At the PBEsol level, MgIr2O4 in Fd-3m (+2% biaxial strain in the (001) plane) shows a volume of 11.7 Å³ per atom.
At the SevenNet-0 (machine-learned potential) level, W$_5$Ge$_3$ in P6$_3$/mcm, hexagonal ((10$\bar{1}$0) in-plane biaxial strain of +0.5%) shows a volume of 15.7 Å³ per atom.
At the PBEsol level, CdAs$_2$ in I4$_1$22, tetragonal ((001) in-plane biaxial strain of +2%) shows a volume of 25.1 Å³ per atom.
At the SevenNet-l3i5 (machine-learned potential) level, Li$_2$TaNbO$_6$ in C2, monoclinic (-1% [001] uniaxial strain) shows a volume of 12.5 Å³ per atom.
According to PBEsol, MgGeN$_2$ in P3m1, trigonal (pressurized to 2 GPa) has a volume of 11.8 Å³ per atom.
According to PBEsol, SrTi$_2$SnO$_6$ in Fm$\bar{3}$m, cubic has a volume of 11.8 Å³ per atom.
According to PBEsol, cubic SrF$_2$ has a volume of 15.9 Å³ per atom. Measurements on it find a volume of 16.26 Å³/atom (diffraction).
At the MACE-MPA-0 (machine-learned potential) level, Hf$_4$Ga$_3$Al in Pmmm, orthorhombic shows a volume of 18.4 Å³ per atom.
At the LDA level, Ni$_2$TlS$_2$ in I4/mmm, tetragonal shows a volume of 16.8 Å³ per atom. In experiments on Ni2TlS2 (I4/mmm), the volume is 18.36 Å³/atom (diffraction).
According to LDA, Ga$_2$TeSe in P$\bar{6}$m2, hexagonal (pressurized to 3 GPa) has a volume of 24.3 Å³ per atom.
At the AM05 level, B2 PdCu shows a volume of 13.0 Å³ per atom. In experiments on it, the volume is 13.34 Å³/atom (diffraction).
At the LDA level, GeSi$_3$C$_3$Sn in Pm, monoclinic (-0.75% [001] uniaxial strain) shows a volume of 13.4 Å³ per atom.
According to rigid-ion Morse (force field), TiGeO$_4$ in Cmmm, orthorhombic has a volume of 9.9 Å³ per atom.
According to PBE+D3(BJ), wurtzite GaAs has a volume of 22.9 Å³ per atom. As measured, GaAs (F-43m) has a volume of 22.59 Å³/atom (diffraction).
At the PET-OMat-S (machine-learned potential) level, V2W3N5 in P-6m2 shows a volume of 9.7 Å³ per atom.
According to EAM (force field), AuBe5-type ZrNi5 in F-43m (+1.2% biaxial strain in the (111) plane) has a volume of 12.3 Å³ per atom.
According to PBE, VO$_2$(B) in C2/m, monoclinic has a volume of 11.4 Å³ per atom. In the lab, VO2 (C2/m) shows a volume of 11.42 Å³/atom (diffraction).
According to PBE, Al2NP in P3m1 has a volume of 15.2 Å³ per atom.
At the SevenNet-l3i5 (machine-learned potential) level, Nb$_2$CrMnP$_2$ in Pmn2$_1$, orthorhombic shows a volume of 13.5 Å³ per atom.
At the PBEsol level, CaTlBi in F-43m shows a volume of 33.7 Å³ per atom.
According to PBEsol, BaSrTi2O6 in P4/mmm (+1% uniaxial strain along [001]) has a volume of 12.3 Å³ per atom.
At the PBEsol level, NiIn$_4$ in Ccce, orthorhombic shows a volume of 22.0 Å³ per atom.
According to PBE, Cu$_2$S in F$\bar{4}$3m, cubic has a volume of 14.9 Å³ per atom. Experimentally, Cu2S (P43212) has a volume of 15.02 Å³/atom (diffraction).
At the GFN1-xTB (tight binding) level, SiSn in P6$_3$mc, hexagonal shows a volume of 27.5 Å³ per atom.
According to SevenNet-0 (machine-learned potential), LaYAl2O6 in Imm2 (-1.5% uniaxial strain along [001]) has a volume of 10.7 Å³ per atom.
At the r2SCAN level, SnCdSe$_2$ in P4/mmm, tetragonal shows a volume of 24.9 Å³ per atom.
At the PBE+D3(BJ) level, Bi$_3$SbS$_3$Te$_3$ in R3m, rhombohedral shows a volume of 28.7 Å³ per atom.
According to BKS (force field), beta-cristobalite SiO2 in I-42d (remark: doubtful) has a volume of 16.9 Å³ per atom. In the lab, SiO2 (P3121) shows a volume of 12.56 Å³/atom (diffraction).
At the PET-OMat-S (machine-learned potential) level, SnSi$_4$Ge$_5$ in I$\bar{4}$, tetragonal shows a volume of 23.3 Å³ per atom.
At the PBE level, MgZn$_2$O$_3$ in Imm2, orthorhombic (pressurized to 10 GPa) shows a volume of 11.5 Å³ per atom.
According to PBEsol, CdGeNAs in P3m1 has a volume of 19.4 Å³ per atom.
At the PBEsol level, cubic BaZrO$_3$ (-1.2% [111] uniaxial strain) shows a volume of 14.6 Å³ per atom. In the lab, unstrained BaZrO3 (Pm-3m) shows a volume of 14.73 Å³/atom (diffraction).